Computed values

Task: estimate the DFT (r2SCAN) result for CoNi intermetallic (Pmmn, no. 59).
Answer: formation energy -0.01 eV per atom

Q: What does DFT (r2SCAN) give for NiPtZnAl intermetallic (F-43m, no. 216)?
A: The formation energy is -0.65 eV per atom.

Task: estimate the DFT (r2SCAN) result for LaIr3Zn2 intermetallic (P6/mmm, no. 191).
Answer: formation energy -0.52 eV per atom

Q: What does r2SCAN+rVV10 give for Br (Cmce, no. 64)?
A: The formation energy is 0.00 eV per atom.

Q: What does DFT (r2SCAN) give for NdPt2 (Fd-3m)?
A: The formation energy is -1.14 eV per atom.
In the lab, it shows a formation enthalpy of -293.8 kJ/mol (powder, direct synthesis calorimetry).

Task: estimate the r2SCAN+rVV10 result for the barium calcium sulfide Ba2CaS3 (P-3m1, no. 164).
Answer: formation energy -2.42 eV per atom

Task: estimate the DFT (r2SCAN) result for the lanthanum copper rhodium oxide La2CuRhO6 (P2_1/c, no. 14).
Answer: formation energy -2.33 eV per atom

Task: estimate the DFT (r2SCAN) result for La5As2O10Cl (C2/m, no. 12).
Answer: formation energy -3.12 eV per atom

Q: What does r2SCAN+rVV10 give for the rubidium cerium uranium telluride Rb3CeU2Te6 (C2/m, no. 12)?
A: The formation energy is -1.39 eV per atom.

Task: estimate the DFT (r2SCAN) result for SrAu4Sn12 intermetallic (Im-3, no. 204).
Answer: formation energy -0.19 eV per atom

Task: estimate the DFT (r2SCAN) result for the rubidium lutetium oxide RbLuO2 (P6_3/mmc, no. 194).
Answer: formation energy -2.95 eV per atom

Q: What does r2SCAN+rVV10 give for TlHfS2Cl (P21/m)?
A: The formation energy is -1.56 eV per atom.